{"formula": "BiSbSe2Te", "sg": "R3m, no. 160", "case": "two-dimensional structure, 1 ML", "xc": "MACE-MPA-0+D3(BJ) (machine-learned potential)", "cleavage energy [J/m2]": 0.39}
{"formula": "Sn2GeSeTe2", "sg": "P3m1", "xc": "DFT (PBEsol)", "hole mass (harmonic mean over directions) [m_e]": 0.169}
{"formula": "SnGeSeS3", "sg": "P1", "xc": "PET-OMat-S (machine-learned potential)", "formation energy [eV/atom]": -0.32}
{"formula": "YSc2InN4", "sg": "Pmmm, no. 47", "case": "carbon at the nitrogen position (next to 2 In, 2 Sc and 2 Y), sublattice concentration 1/16", "xc": "AM05", "remark": "doubtful: the moment doesn't fit the electron count, so bands are partly filled on this k-mesh", "net spin moment of the cell [μB]": 0.615, "largest spin moment on one atom [μB]": 0.119}
{"formula": "WIr3O8", "sg": "P2/m, no. 10", "xc": "DFT (PBE)", "mean distance from Ir to its 6 nearest neighbours [Å]": 2.014}
{"formula": "zirconium(IV) silicate (ZrSiO4)", "sg": "P2, no. 3", "xc": "B3LYP", "calculated band gap [eV]": 6.54, "experiment": "ZrSiO4 (phase not stated): band gap 6.5 eV (approximate)"}
{"formula": "rutile MgF2", "sg": "P42/mnm", "case": "Cu substituting for Mg, 1 in 8", "xc": "DFT (PBEsol)", "net spin moment of the cell [μB]": 1, "largest spin moment on one atom [μB]": 0.742}
{"formula": "InGa2PSbAs", "sg": "P1, no. 1", "xc": "r2SCAN meta-GGA", "volume [Å³/atom]": 25.6}
{"formula": "Cd5Zn2SSe6", "sg": "R3m, no. 160", "case": "lithium at the cadmium position (site 5 of 5), 20% Li doping", "xc": "DFT (PBEsol)", "remark": "doubtful", "net spin moment of the cell [μB]": 0.191, "largest spin moment on one atom [μB]": 0.045}
{"formula": "RhNiAl2", "sg": "P4/mmm, no. 123", "case": "neutral nickel antisite on the aluminum site, supercell size: 32 atoms", "xc": "DFT (PBEsol)", "density of states within about 0.4 eV of the Fermi level [states/eV per atom]": 0.449}
{"formula": "fcc elemental tin", "case": "(110)-oriented surface, t_film = 5.1 Å", "xc": "DFT-LDA", "work function [eV]": 4.29, "experiment": "Sn (phase not stated): work function 4.42 eV (relatively uncertain value, contact potential difference)"}
{"formula": "ZrGe3O8", "sg": "Pmmm", "case": "neutral Ge vacancy (site 3 of 3), 36-atom cell, from the pure elements", "xc": "DFT (PBEsol)", "formation energy [eV]": 10.60}
{"formula": "Bi2RuScO6", "sg": "R3, no. 146", "case": "silicon at the bismuth position (site 1 of 2), sublattice concentration 1/6", "xc": "DFT (PBEsol)", "substitution energy [eV]": -2.13}
{"formula": "Hf3SnSi2Ge2O16", "sg": "Pmm2, no. 25", "xc": "vdW-DF-cx", "mean electron effective mass [m_e]": 0.38}
{"formula": "BaSr2Co3O6", "sg": "C2, no. 5", "xc": "DFT (PBE)", "remark": "doubtful: it includes the strain energy of another functional's geometry", "energy of mixing from BaCoO2 and SrCoO2 in the P3121 structure [meV/atom]": 0.116}
{"formula": "Cd2MgZnS3Te", "sg": "Pm, no. 6", "case": "thallium at the cadmium position (next to 3 S and 1 Te), sublattice concentration 1/8", "xc": "DFT-LDA", "remark": "doubtful: the moment doesn't fit the electron count, so bands are partly filled on this k-mesh", "net spin moment of the cell [μB]": 0.801, "largest spin moment on one atom [μB]": 0.185}
{"formula": "TiMoPd2Si4", "sg": "P4/mmm, no. 123", "case": "cadmium at the palladium position (next to 2 Pd, 8 Si and 4 Ti), sublattice concentration 1/8", "xc": "DFT (PBE)", "density of states within about 0.4 eV of the Fermi level [states/eV per atom]": 0.452}
{"formula": "zinc-blende Sn0.5Ge0.5", "case": "(110)-oriented surface, 10.8 Å film with H-terminated surfaces", "xc": "DFT (PBEsol)", "ionization energy [eV]": 4.39}
{"formula": "Ge15P", "sg": "Fmm2, no. 42", "case": "mid pair", "xc": "DFT (PBEsol)", "density of states within about 0.4 eV of the Fermi level [states/eV per atom]": 0.209}
{"formula": "Li2Zn2AsP", "sg": "P-4m2, no. 115", "xc": "PBEsol+D3", "volume [Å³/atom]": 15.8}
{"formula": "EuInCdSb2", "sg": "P3m1, no. 156", "xc": "r2SCAN meta-GGA", "calculated band gap [eV]": 0.00}
{"formula": "NaLiTaNbO6", "sg": "R3, no. 146", "case": "neutral lithium self-interstitial, 40 atoms per supercell, pure elements as reference", "xc": "SevenNet-l3i5+D3(BJ) (machine-learned potential)", "formation energy [eV]": -1.39}
{"formula": "β-gallium sesquiselenide", "xc": "PET-OMAD-S (machine-learned potential)", "volume [Å³/atom]": 24.3, "experiment": "volume 24.56 Å³/atom (diffraction)"}
{"formula": "Pt3Ni5Si4", "sg": "P3m1, no. 156", "xc": "DFT (PBEsol)", "lattice constant a [Å]": 3.904, "lattice constant c [Å]": 11.16}